According to GGA-PBEsol, the point defect Si_i⁰ in Ge4SiC (I-4m2) (30 atoms/cell) has a density of states within about 0.4 eV of the Fermi energy of 0.086 states/eV per atom.
At the HSE level, CV2 (P-3m1) shows a density of states within about 0.4 eV of the Fermi energy of 0.331 states/eV per atom.
According to GGA-PBEsol, Se substituting for O (site 4 of 4) in LaTaO4 (Cmc21) (12.5% Se) has a theoretical widest gap in the density of states around E_F of 1.950 eV and a theoretical gap between the highest occupied and lowest unoccupied levels of 1.950 eV.
According to LDA, the (11-20) surface of Co3Zn (P-6m2) (7.5 Å film) (remark: doubtful: it includes the strain energy of another functional's geometry) has a surface formation energy of 2.94 J m⁻².
According to r²SCAN, ZnIn5Ga4 (C2/m) has a cell volume per atom of 22.2 A^3/atom.
According to r²SCAN, the point defect O_i⁰ in RuNi3Si4 (R3) (32 atoms/cell) has a density of states within about 0.4 eV of the Fermi energy of 0.248 states/eV per atom.
Measurements on Cu2GeS3 (Cc) find a band gap of 1.59 eV (exciton photoluminescence). At the HSE level, monoclinic Cu2GeS3 shows a theoretical band-gap energy of 1.45 eV.
According to HSE, the point defect Si_Al (next to 8 Al and 4 Rh) in Rh2Al5 (P6_3/mmc) (1 out of 20) (remark: doubtful: it includes the strain energy of another functional's geometry) has a ΔE_sub of 0.90 eV.
According to HSE, InYGa (P-62m) has a density of states within about 0.4 eV of the Fermi energy of 0.449 states/eV per atom.
According to r²SCAN+rVV10+SOC, a (001)-oriented Hf2Ti2N3 surface (C2/m) (thickness t = 10.1 Å) has an electron work function of 3.59 eV.
According to r²SCAN, AgAlSSe (Cc) has a formation energy of -0.83 eV per atom.
At the r²SCAN level, a neutral H interstitial in SrCuTeO6 (P312) (27-atom cell) shows a density of states within about 0.4 eV of the Fermi energy of 0.154 states/eV per atom, a spin polarization near the Fermi level of 66.50 %, a net spin magnetisation per cell of 4 μB and a largest local spin magnetic moment μ_spin of 1.009 μB.
According to r²SCAN, CaMn7O12 (Im-3) (remark: not the ground state) has a density of states within about 0.4 eV of the Fermi energy of 0.150 states/eV per atom, a spin polarization near the Fermi level of 99.84 % and a largest local spin magnetic moment μ_spin of 3.559 μB.
At the r²SCAN level, K2Sb2STe3 (P1) shows a theoretical band-gap energy of 1.23 eV.
At the HISS level, a (110)-oriented Y5Ru4Ni surface (P4/mmm) (thickness t = 7.1 Å) shows a theoretical band-gap energy of 0.00 eV.
At the r²SCAN+rVV10 level, a (11-20)-oriented CoCu2Al4 surface (R-3m) (thickness t = 4.1 Å) (remark: doubtful: it includes the strain energy of another functional's geometry) shows a surface formation energy of 1.63 J m⁻².
According to r²SCAN, the point defect C_O (site 1 of 3) in Sr2SnO4 (P4_2/ncm) (1 out of 16) has a net spin magnetisation per cell of 2 μB and a largest local spin magnetic moment μ_spin of 1.224 μB.
According to r²SCAN, Tl4C2Se5S (P1) has a density ρ of 6.328 g cm⁻³, a ⟨d_NN⟩ of 2.276 angstrom, a unit cell dimension a of 6.593 angstrom, a b lattice parameter of 6.611 angstrom, a cell parameter along the c axis of 9.286 angstrom and an average nearest-neighbor distance for sulfur atoms of 1.686 angstrom.
At the HSE level, the point defect V_Cu⁰ in ZrNbCu2Si4 (P4mm) (pure-element reservoirs, 32-atom supercell) (remark: doubtful: it includes the strain energy of another functional's geometry) shows an energy of formation of 1.39 eV.
At the GGA-PBEsol level, a slab cut parallel to the (010) plane of CaAuZn2 (slab thickness of about 10 Å, surface indexed in the ordered cell) shows an electron work function of 2.90 eV.
According to HSE, a neutral Ge-on-Sc antisite in La2Sc2Ge2N (I4/mmm) (35-atom cell, from the pure elements) (remark: doubtful: it includes the strain energy of another functional's geometry) has an energy of formation of 3.37 eV.
According to HSE, the (110) surface of Ba2Cd (I4/mmm) (17.8 Å film) has a theoretical band-gap energy of 0.00 eV.
According to r²SCAN+rVV10, KAg2PSe4 (I-42m) has an average electron effective mass of 0.18 m_e.
According to HSE, L12 AgCu3 (Pm-3m) (remark: doubtful) has a Fermi-surface average of v_F of 11.74 10⁵ m/s.
At the rVV10 level, a nanosheet of CoC4N2H8O4 (C2/m) (N = 2 layers) shows a net magnetization of 0.16 μB/atom.
At the r²SCAN level, a (010)-oriented ScInN2 surface (Pmc2_1) (thickness t = 12.2 Å) shows a theoretical direct gap E_g,dir of 1.940 eV.
According to GGA-PBEsol, Ru11Rh3 (P3m1) has a formation energy of 0.00 eV per atom.
According to r²SCAN, the (11-20) surface of BaNi3 (R-3m) (10.2 Å film) (remark: doubtful: the cells may be in different spin or electronic states, so their differences needn't come from the stated change) has an electron work function of 2.94 eV.
According to PBEsol+SOC, the point defect Ta_Ca in orthorhombic CaZrO3 (25% Ta-doped) (remark: doubtful: the moment doesn't fit the electron count, so bands are partly filled on this k-mesh) has a net spin magnetisation per cell of 0.849 μB, a largest local spin magnetic moment μ_spin of 0.335 μB and a maximum on-site orbital magnetic moment (absolute value) of 0.032 μB.
According to HSE, Au2MgSiS3Se (Cm) has a unit cell dimension a of 7.951 angstrom, a b lattice parameter of 7.857 angstrom, a cell parameter along the c axis of 6.953 angstrom, a density ρ of 5.738 g cm⁻³, a ⟨d_NN⟩ of 2.250 angstrom and a mean Si–neighbor distance (4 nearest neighbors) of 2.177 angstrom.
At the GGA-PBEsol level, Cd substituting for Ga (8-fold site) in Ti4VGa3 (I4/mmm) (1 in 12) shows a ΔE_sub of 1.56 eV.
According to GGA-PBEsol, Sc2SbBi (Pbcm) has a density of states within about 0.4 eV of the Fermi energy of 0.296 states/eV per atom.